Q: What does MVS give for Ba2Rh2Ga (R-3m)?
A: The theoretical electronic band gap is 0.00 eV.

Task: estimate the DD-r2SCANH result for strontium zincate (Pnma).
Answer: theoretical electronic band gap 5.04 eV
When SrZnO2 (Pnma) is measured, the band gap is 3.95 eV (nanostructure, optical absorption edge).

Q: What does HSE give for RaB2H6 (R3m)?
A: The theoretical electronic band gap is 4.87 eV.

Task: estimate the OFR2 result for HfTiSe4 (C2/m).
Answer: theoretical electronic band gap 0.00 eV

Task: estimate the HSE result for In3Al3P5As (P3m1).
Answer: theoretical electronic band gap 1.65 eV

Task: estimate the PBE0 result for RbCsI2O6 (Pm).
Answer: theoretical electronic band gap 5.07 eV

Task: estimate the r2SCAN-L result for Hf2RhAg3 (P4mm).
Answer: theoretical electronic band gap 0.00 eV

Q: What does r²SCAN give for InAl2NP2 (I-4m2)?
A: The theoretical electronic band gap is 0.68 eV.

Task: estimate the HSE result for keutschite (AgCu2AsS4).
Answer: theoretical electronic band gap 1.21 eV

Task: estimate the SOGGA result for Y5Ge2O12 (C2/m).
Answer: theoretical electronic band gap 0.00 eV

Q: What does HSE give for bct elemental silicon (I4/mmm) (+0.75% [001] uniaxial strain)?
A: The theoretical electronic band gap is 0.77 eV.
Experimentally, unstrained Si (diamond cubic, Fd-3m) has a band gap of 1.12 eV (300 K, absorptance spectroscopy with Tauc analysis).

Q: What does GGA-PBEsol give for Ti2VIr2CuGa2 (P-4m2)?
A: The theoretical electronic band gap is 0.00 eV.

Q: What does DFT-LDA give for GaSF (R3m) (at a pressure of 6 GPa)?
A: The theoretical electronic band gap is 3.23 eV.

Q: What does optB86b-vdW+SOC give for γ′-Ni3Al (Pm-3m) (+1.6% biaxial strain in the (001) plane)?
A: The theoretical electronic band gap is 0.00 eV.
When unstrained Ni3Al (Cu3Au type, Pm-3m) is measured, the band gap is 0 eV (a metal, no gap).

Q: What does DD-r2SCANH give for KYS2 (R-3m) (+2% biaxial strain in the (11-20) plane)?
A: The theoretical electronic band gap is 4.12 eV.
When KYS2 (R-3m) is measured, the band gap is 4.01 eV (doped, band edge in photoluminescence excitation).

Q: What does PBE0 give for In6WO12 (R-3) (-3.6% uniaxial strain along [0001])?
A: The theoretical electronic band gap is 4.57 eV.

Task: estimate the HSE result for ZnSnP2 (P-4m2) (at 4 GPa).
Answer: theoretical electronic band gap 1.48 eV
In experiments on ZnSnP2 (chalcopyrite, I-42d) at ambient pressure, the band gap is 1.45 eV.

Task: estimate the vdW-DF2 result for InAsS (P2_1/m) (remark: doubtful: it relaxed to a cell whose proportions differ from the given one's by over 8%).
Answer: theoretical electronic band gap 0.00 eV

Task: estimate the r²SCAN result for MoAlGe (P3_212) (cell parameters taken from MoSiGe).
Answer: theoretical electronic band gap 0.00 eV

Task: estimate the HSE result for Hf2GaN (R-3m).
Answer: theoretical electronic band gap 0.00 eV

Q: What does HSEsol give for AgPbBrCl2 (Pm)?
A: The theoretical electronic band gap is 3.40 eV.

Q: What does PBEsol+D3 give for ZnIn2GeN4 (I-42m)?
A: The theoretical electronic band gap is 0.49 eV.

Task: estimate the mTASK result for In3GaP3Sb (Pmm2).
Answer: theoretical electronic band gap 0.77 eV

Task: estimate the revM06 result for cubic trisodium antimonide (+0.5% [001] uniaxial strain).
Answer: theoretical electronic band gap 2.67 eV
Experimentally, Na3Sb (hexagonal, P63/mmc) has a band gap of 1.1 eV (n-type photocathode).

Task: estimate the HSE result for PrInSe2 (Amm2).
Answer: theoretical electronic band gap 0.00 eV

Q: What does r²SCAN give for Sr2InTaO6 (C2/m)?
A: The theoretical electronic band gap is 4.62 eV.
As measured, Sr2InTaO6 (P21/c) has a band gap of 3.84 eV (powder, diffuse reflectance).

Task: estimate the DD-PBE0 result for Cs6OSe2 (P-3m1) (cell parameters taken from Cs6OPo2).
Answer: theoretical electronic band gap 3.07 eV

Task: estimate the PBEsol+U result for MgZnO2 (R-3m) (-0.8% [0001] uniaxial strain).
Answer: theoretical electronic band gap 2.95 eV
Experimentally, Mg0.5Zn0.5O (alloy) has a band gap of 4.5 eV (film, metastable solid solution).

Task: estimate the HSE result for LuBr2I (Cmcm).
Answer: theoretical electronic band gap 3.49 eV

Q: What does AM05 give for CdHg3S3Te (Pmn2_1)?
A: The theoretical electronic band gap is 0.00 eV.

Q: What does r²SCAN give for FeSi-type ruthenium monosilicide (P2_13) (+0.5% [110] uniaxial strain)?
A: The theoretical electronic band gap is 0.27 eV.
As measured, unstrained RuSi (P213) has a band gap of 0.26 eV (electrical transport).

Task: estimate the HISS+SOC result for LaRh3Ga2 (P6/mmm).
Answer: theoretical electronic band gap 0.00 eV